DFT results

## ordered CoSi0.5Ge0.5 in No. 123, -2% uniaxial strain along [110]
LDA (VWN) results
DOS within ~0.2 eV of EF: 0.810 states/eV per atom
mean carrier speed at the Fermi energy: 3.205 10⁵ m/s
DOS spin polarization near EF: -32.21 %
largest local magnetic moment (spin contribution): 0.453 μ_B

## V2Sn2S7Se in No. 8, no spin
rSCAN results
DOS within ~0.4 eV of EF: 0.501 states/eV per atom

## CaScNH2 in No. 187
PBE+D3(BJ) results
remark: doubtful
hole effective mass (harmonic mean over directions): 1.864 mₑ

## L10 PdHg, +3% biaxial strain in the (001) plane
PET-OMat-S (machine-learned potential) results
volume per atom: 18 Å^3/atom
measured: unstrained PdHg (P4/mmm): volume = 16.95 Å³/atom (diffraction)

## Co2AgPd in No. 10, +1% uniaxial strain along [001]
EAM (force field) results
volume per atom: 14 Å^3/atom

## Y3TlZnP4 in No. 215, +1.6% biaxial strain in the (001) plane, other dimensions held
WC results
calculated minimum vertical band gap: 1.723 eV

## rocksalt niobium monocarbide
GGA-PBE results
density of states at the Fermi level: 0.376 states/eV per atom
mean carrier speed at the Fermi energy: 8.018 10⁵ m/s

## ordered Hf0.5Ti0.5Se2 in No. 115
GGA-PBEsol results
remark: doubtful: it includes the strain energy of another functional's geometry
formation enthalpy: -0.9 eV atom⁻¹

## trirutile-type magnesium tantalate, +1.6% uniaxial strain along [001], other dimensions held
HSE06@PBE results
calculated minimum vertical band gap: 4.794 eV
measured: unstrained MgTa2O6 (P42/mnm): band gap = 4.28 eV (absorption edge in optical transmission)

## Zr2WHfSi4 in No. 6
SevenNet-0 (machine-learned potential) results
frequency of the lowest Γ-point optical mode (negative values denote imaginary frequencies): 89.08 cm^-1

## PbZn2SSe2 in P-3m1
r²SCAN results
calculated bandgap energy: 0.0 eV

## LaCuOSe in P4/nmm
GGA-PBEsol results
static dielectric constant: 20

## orthorhombic NiGe in Pnma, -1.5% uniaxial strain along [100]
r²SCAN results
DOS within ~0.2 eV of EF: 0.306 states/eV per atom

## Ni3Al4 in No. 12
GGA-PBE results
DOS within ~0.2 eV of EF: 0.494 states/eV per atom

## Mo2Cr21B6 in Fm-3m
GGA-PBE results
formation enthalpy: -0.1 eV atom⁻¹

## O3-NaScO2, -2.4% uniaxial strain along [0001]
PET-MAD-S 1.6+D3(BJ) (machine-learned potential) results
volume per atom: 11 Å^3/atom
measured: unstrained NaScO2 (R-3m): volume = 11.77 Å³/atom (diffraction)

## Ti3WCo8 in No. 160
GGA-PBEsol results
crystal density: 9.486 g cm⁻³
average nearest-neighbor distance: 2.430 Å
cell length a: 4.625 Å
c-axis length: 22.65 Å
⟨dNN⟩ (W site, 16-fold coordination): 2.736 Å

## HgGaO2 in No. 65
GGA-PBE results
calculated minimum vertical band gap: 1.397 eV

## BST50 in No. 123
LDA results
remark: doubtful
hole effective mass (harmonic mean over directions): 1.100 mₑ

## defect chalcopyrite CdGa2S4 in I-4
GGA-PBE results
volume per atom: 24 Å^3/atom
measured: volume = 22.37 Å³/atom (diffraction)

## LiZn3B in No. 191, at 12 GPa
MACE-MPA-0 (machine-learned potential) results
volume per atom: 12 Å^3/atom

## HfZr2S6, atomically thin sheet
GGA-PBE results
calculated minimum vertical band gap: 1.122 eV

## HfGeSi2O8 in C2
SevenNet-0 (machine-learned potential) results
volume per atom: 19 Å^3/atom

## Cu2NF in No. 115, at 5 GPa
PBE+D3(BJ) results
DOS within ~0.2 eV of EF: 0.307 states/eV per atom
mean carrier speed at the Fermi energy: 3.653 10⁵ m/s